Computed values

At the PBE level, Ga2O3 in Ia-3, No. 206 (at 20 gigapascals) shows an a-axis lattice constant of 9.136 angstrom, a D_calc of 6.531 g/cm^3, an average nearest-neighbor distance of 1.913 angstrom, a d_min(O–first shell) of 1.907 angstrom, a d_max from O to its first coordination shell of 2.020 angstrom and a volumetric change of -8.630 %. In the lab, Ga2O3 (Ia-3) shows a = 9.255 Å (film, X-ray diffraction). In the lab, Ga2O3 (hexagonal) at ambient pressure shows a density of 6440 kg/m³, or 6.44 g/cm³.
At the PBE level, Ba3N in P6_3/mcm, No. 193 (uniaxial [0001] strain of -0.5%) shows a density of electronic states g(E) within roughly 0.2 eV on either side of the Fermi level of 0.770 states/eV per atom, a strain-induced change in total energy of 0.226 meV per atom and a tension-positive uniaxial stress of -0.244 GPa.
According to LDA, BN in P-6m2, No. 187 (uniaxial [11-20] strain of +1.5%) has a mean atomic volume of 8.8 Å^3/atom. Measurements on unstrained BN (F-43m) find a volume of 5.91 Å³/atom (diffraction).
According to PBE, ordered CdS0.5Te0.5 in R-3m, No. 166 has a density of electronic states g(E) within roughly 0.2 eV on either side of the Fermi level of 0.244 states/eV per atom and an average Fermi velocity of 5.344 10⁵ m/s.
At the PET-OMat-S (machine-learned potential) level, rutile F2Fe (keeping the MnF2 lattice) shows a bulk modulus of 64 GPa. Measurements on F2Fe (rutile, P42/mnm) find a bulk modulus of 100 GPa (single crystal, 298 K, isothermal, high-pressure X-ray diffraction).
At the r2SCAN+rVV10 level, MoNbS2Se2 in R3m, No. 160 (remark: doubtful: it includes the strain energy of another functional's geometry) shows an enthalpy of formation of -0.99 eV atom⁻¹.
According to vdW-DF2, ordered Hf0.25Zr0.5Ti0.25Si in Pm, No. 6 (under biaxial strain of +1% in the (001) plane) has a mean atomic volume of 18.1 Å^3/atom.
According to PBEsol, GeMgNP in P3m1, No. 156 (uniaxial [11-20] strain of +1%) has an a-axis lattice constant of 3.559 angstrom, a c of 6.095 angstrom, a D_calc of 3.503 g/cm^3, an average nearest-neighbor distance of 2.019 angstrom, a d_min(P–first shell) of 2.333 angstrom and a d_max from P to its first coordination shell of 2.341 angstrom.
At the rev-vdW-DF2 level, ordered CdS0.25Se0.25Te0.5 in Pm, No. 6 shows an enthalpy of formation of -0.39 eV atom⁻¹.
At the MACE-MPA-0 (machine-learned potential) level, ordered Ge0.5Si2.5N4 in Pm, No. 6 (under biaxial strain of -1.5% in the (001) plane) shows a strain-induced change in total energy of 6.787 meV per atom and a mean biaxial stress (tension positive) of -6.838 GPa.
According to rigid-ion Morse (force field), BaFe2ZrO6 in P4/mmm (remark: without LO-TO splitting) has a top zone-centre optical mode of 881 cm⁻¹.
At the r²SCAN level, InLiO in P4_222, No. 93 shows a D_calc of 4.601 g/cm^3, an average nearest-neighbor distance of 1.954 angstrom, an a-axis lattice constant of 6.361 angstrom, a c of 4.915 angstrom and an average Li-site bond length (2 nearest neighbors) of 1.804 angstrom.
According to r²SCAN, ordered Mg0.5Cd0.5In2Se4 in F-43m, No. 216 has a mean atomic volume of 26.4 Å^3/atom.
According to PET-OMat-S (machine-learned potential), ordered CuIn0.5Ga0.5S2 in I-4, No. 82 has a mean atomic volume of 20.4 Å^3/atom.
At the SevenNet-l3i5 (machine-learned potential) level, CoNi2Si4Zr in Pm, No. 6 (remark: doubtful: it relaxed to a cell whose proportions differ from the given one's by over 8%) shows an enthalpy of formation of -0.54 eV atom⁻¹.
At the BLYP level, BHf6SiSn in P-6, No. 174 shows a mean atomic volume of 19.8 Å^3/atom.